Ag2Se (space group P212121), -1.5% biaxial strain in the (001) plane / DFT (LDA) (remark: doubtful: it relaxed to a cell whose proportions differ from the given one's by over 8%) / volume per atom 18.6 Å³/atom [lab value: unstrained Ag2Se (P212121): volume = 19.86 Å³/atom (290 K, diffraction)]